DFT results

[DFT (PBEsol)] BeHg2Te3 (#36): electron effective mass = 0.05 m0
[DFT (PBEsol)] Zr4Si4Te2SeS (I4mm): enthalpy of formation = -1.0 eV atom⁻¹
[HSE06 hybrid DFT] MgCdHg4Zn2Te8 (#8): calculated energy gap = 0.7 eV
[r2SCAN meta-GGA] CrRhAs (P31m) (remark: not the ground state): density of states within about 0.4 eV of the Fermi energy = 0.517 states/eV per atom, spin polarization near the Fermi level = 42.38 %, largest atomic spin magnetic moment = 3.624 Bohr magnetons; vs experiment: CrRhAs (P-62m): ordered moment = 2.21 μB (for Cr, 3.5 K, neutron powder diffraction)
[vdW-DF-cx] RbSbS2 (#2), (001) surface, 11.5 Å thick layer: conduction band minimum below the vacuum level = 2.5 eV
[r2SCAN meta-GGA] Pb3SnSe3Te (P4mm), (110) surface, 9.4 Å film: mean distance to the closest neighbouring atom = 2.882 Å, distance between the top and bottom atomic planes of the slab = 6.211 Å, shortest nearest-neighbor distance = 2.696 Å
[HSE12] Mo2SeTe3, sheet (remark: doubtful): work function = 4.3 eV
[DFT (PBEsol)] Pd12CuSb3 (P4/mmm), neutral Pd vacancy (site 1 of 5), 32-atom cell: density of states within about 0.4 eV of the Fermi energy = 0.486 states/eV per atom
[r2SCAN+rVV10+SOC] GeSi5 (#38), Ga_Ge defect, site fraction 1/12: calculated largest spacing between adjacent energy levels near the Fermi level = 0.413 eV, calculated E_LUMO − E_HOMO = 0.000 eV
[RS-DDH] Na2Li2SrP2 (R-3m): calculated largest spacing between adjacent energy levels near the Fermi level = 1.925 eV, calculated E_LUMO − E_HOMO = 1.925 eV
[r2SCAN+rVV10] Fe2Ir (C2/m), (001) surface, 17.5 Å film: surface energy γ = 3.0 J/m2
[DFT (PBEsol)] CaFePN (#129), (100) surface, 7.3 Å thick layer: magnetic moment = 0.1 μB/atom
[DFT (PBEsol)] Mg4Zr4Pd3AuIn4 (#215): cell volume per atom = 19 Å3/atom
[DFT-LDA] BaZn2Sb2 (P4/nmm), (100) surface, 5.0 Å film: work function = 4.1 eV
[HSE06 hybrid DFT] V2Ru3Ir3 (#187), neutral Ir_V defect (site 2 of 2), 24-atom cell, chemical potentials of the pure elements (remark: doubtful: it includes the strain energy of another functional's geometry): ΔEf = 0.4 eV
[N12] Rh2Ga2Ge (#164), (10-10) surface, 7.2 Å thick layer (remark: doubtful: it includes the strain energy of another functional's geometry): surface energy γ = 1.5 J/m2